CrNbN2 [P63/mmc]
functional: DFT-r2SCAN
mean atomic volume: 9.9 Å³ per atom

YCr2Si2C [P4/mmm]
functional: DFT-r2SCAN
mean atomic volume: 13.9 Å³ per atom

L12 PdAu3 [Pm-3m]
functional: DFT-r2SCAN
mean atomic volume: 16.8 Å³ per atom

Tl3NbO4 [P321]
functional: DFT-r2SCAN
mean atomic volume: 22.5 Å³ per atom

LiCaPb [P-6m2]
functional: DFT-r2SCAN
mean atomic volume: 26.0 Å³ per atom

SnSe [Cmc21]
functional: r2SCAN+rVV10
mean atomic volume: 27.2 Å³ per atom
measured: SnSe (Fm-3m): volume 27.27 Å³/atom (diffraction)

ThNI [Pmmn], no spin
functional: r2SCAN+rVV10
mean atomic volume: 30.1 Å³ per atom

Fr2SiCl6 [Fm-3m]
functional: r2SCAN+rVV10
mean atomic volume: 30.1 Å³ per atom

Li2CaMgCl6 [C2/c]
functional: DFT-r2SCAN
mean atomic volume: 23.4 Å³ per atom

CaYBe4Si4 [P4/mmm]
functional: DFT-r2SCAN
mean atomic volume: 14.9 Å³ per atom

ScRu2Al [Fm-3m]
functional: DFT-r2SCAN
mean atomic volume: 14.7 Å³ per atom

SrPtCd2 [Cmcm]
functional: DFT-r2SCAN
mean atomic volume: 24.0 Å³ per atom

CdZnP2S6 [R3]
functional: r2SCAN+rVV10
mean atomic volume: 20.8 Å³ per atom

ThPtIn [P-62m]
functional: DFT-r2SCAN
mean atomic volume: 23.3 Å³ per atom

Li2BeSiS4 [I-4]
functional: DFT-r2SCAN
mean atomic volume: 17.8 Å³ per atom

Li6BeO4 [P42/nmc]
functional: DFT-r2SCAN
mean atomic volume: 7.8 Å³ per atom

Na4CuAuSb2 [C2/m]
functional: r2SCAN+rVV10
mean atomic volume: 24.4 Å³ per atom

Y2Ru2Al [P4/mbm]
functional: DFT-r2SCAN
mean atomic volume: 19.9 Å³ per atom

MgPd2Pb [Fm-3m]
functional: DFT-PBEsol
mean atomic volume: 17.5 Å³ per atom

KAuS [Cmcm]
functional: DFT-HSE06
mean atomic volume: 29.0 Å³ per atom
measured: volume 26.89 Å³/atom (diffraction)

MnFe3N [Pm-3m]
functional: DFT-r2SCAN
mean atomic volume: 11.2 Å³ per atom

Ti3Ni5P4 [Pm]
functional: DFT-r2SCAN
mean atomic volume: 12.0 Å³ per atom

CuNbBr3Cl3 [R3]
functional: r2SCAN+D4
mean atomic volume: 27.5 Å³ per atom

RbTl2BSe3 [P21]
functional: r2SCAN+rVV10
mean atomic volume: 28.5 Å³ per atom